According to GGA-PBE, orthorhombic CoAgGaSb [Pmn2₁, No. 31] has a ΔE_f of 0.07 eV atom⁻¹. At the MACE-MPA-0 (machine-learned potential) level, tetragonal BaSrMn₂O₆ [P4/mmm, No. 123] (remark: not the ground state) shows an atomic volume of 12.4 Å^3/atom. At the GFN1-xTB (tight binding) level, monoclinic Ga₄P₂AsSb [Cm, No. 8] shows a Θ_D (elastic) of 300.7 K. In the lab, LiScAs2O7 (C2) shows a = 6.79, b = 8.532, c = 4.845 Å (single crystal, 293 K, single-crystal X-ray diffraction, on the paper's own axes). At the GGA-PBEsol level, monoclinic LiScAs₂O₇ [C2, No. 5] (-2.4% axial strain in the [100] direction) shows a length of lattice vector a of 6.603 Å, a b of 8.633 Å, a unit cell dimension c of 4.915 Å, a mass density of 3.832 g/cm³, a mean nearest-neighbour distance of 1.760 Å and a shortest Li–neighbor distance in the first coordination shell of 2.057 Å. According to PW91, trigonal HfMoN₂ [P3̄m1, No. 164] (biaxial ε_∥ = +2%, (112̄0) plane) (remark: doubtful) has a mean magnitude of the group velocity on the Fermi surface of 3.198 10⁵ m/s. According to GGA-PBEsol, MnZn3SeTe3 [Amm2] (at 1 GPa) has an atomic volume of 26.3 Å^3/atom. According to LDA+SOC, trigonal Ga₅AlAs₆ [P3m1, No. 156] has a theoretical lowest direct band-gap energy E_dir of 0.357 eV. According to GGA-PBE, B1 hafnium carbide (remark: without LO-TO splitting) has a highest phonon wavenumber at q = 0 (without LO–TO splitting) of 425 cm^-1. At the HSE06@PBE level, monoclinic InGa₅PAs₅ [Cm, No. 8] (biaxial ε_∥ = -1.5%, (010) plane) shows a theoretical lowest direct band-gap energy E_dir of 0.948 eV. According to r2SCAN+D3(BJ), orthorhombic InAl₃Sb₂As₂ [Amm2, No. 38] has an atomic volume of 27.0 Å^3/atom. According to GGA-PBEsol, GaInAsN [Pmm2] has a mass density of 6.106 g/cm³, a mean nearest-neighbour distance of 2.173 Å, a length of lattice vector a of 3.519 Å, a b of 3.862 Å, a unit cell dimension c of 5.473 Å and a ⟨d_NN⟩ (N site, 4-fold coordination) of 2.127 Å. According to GW (G0W0@LDA), orthorhombic CsCaI₂Br [Pmmm, No. 47] has a theoretical bandgap energy of 5.55 eV. According to PET-MAD-S 1.6 (machine-learned potential), PtPdF8 [C2] (+1% uniaxial strain along [100]) has an E(ε) − E(0) of 0.142 meV/atom and a σ_uniaxial (tensile > 0) of 0.337 GPa. At the SevenNet-l3i5+D3(BJ) (machine-learned potential) level, orthorhombic HfSn₂SiO₈ [Cmm2, No. 35] shows a ΔE_f of -2.37 eV atom⁻¹. According to LDA, monoclinic WSeTe [Pm, No. 6] has a DOS within ~0.4 eV of E_F of 0.287 states/eV per atom. At the r²SCAN level, tetragonal YReSi [P4/nmm, No. 129] (at the lattice parameters of YMnSi) shows a DOS within ~0.2 eV of E_F of 0.738 states/eV per atom. According to GGA-PBEsol, trigonal CoPd₃Cu₂Sn₆ [P3̄m1, No. 164] (ε = -3% along [0001], all other strain components zero) has a mean nearest-neighbour distance of 2.570 Å, a shortest Co–neighbor distance in the first coordination shell of 2.398 Å and a longest Co bond length in the first coordination shell of 2.584 Å. As measured, MgY (Pm-3m) has a volume of 27.65 Å³/atom (diffraction). According to revPBE, hexagonal MgY [P6̄m2, No. 187] has an atomic volume of 29.4 Å^3/atom. Experimentally, unstrained BN (hexagonal layered, P63/mmc) has a band gap of 6.08 eV (two-photon excitation spectroscopy). At the GW (G0W0@PBE) level, h-boron nitride [P6₃/mmc, No. 194] (biaxial ε_∥ = +1.5%, (0001) plane) shows a theoretical bandgap energy of 4.92 eV. At the GFN1-xTB (tight binding) level, trigonal SiGe [P3̄m1, No. 164] (biaxial ε_∥ = +3%, (0001) plane) shows an E(ε) − E(0) of 19.92 meV/atom and a mean in-plane stress σ_∥ (positive = tensile) of 4.258 GPa. At the r²SCAN level, orthorhombic YAg [Cmcm, No. 63] (at the lattice parameters of CaAg) shows a mean nearest-neighbour distance of 3.049 Å and a ⟨d_NN⟩ (Y site, 7-fold coordination) of 3.184 Å. At the PET-MAD-S 1.6 (machine-learned potential) level, Ti4GeSi7 [C2] shows an atomic volume of 14.1 Å^3/atom. According to r²SCAN, orthorhombic CsCrTa₂O₇ [Pmc2₁, No. 26] has a largest atomic spin magnetic moment of 2.950 μ_B. According to PBE+D3(BJ), WVS2Te2 [P3m1] (+1.5% biaxial strain in the (0001) plane) has a total density of states (TDOS) at E_F of 0.320 states/eV per atom, a spin polarization near E_F of -60.56 %, a largest atomic spin magnetic moment of 0.652 μ_B, an E(ε) − E(0) of 5.225 meV/atom and a mean in-plane stress σ_∥ (positive = tensile) of 2.844 GPa.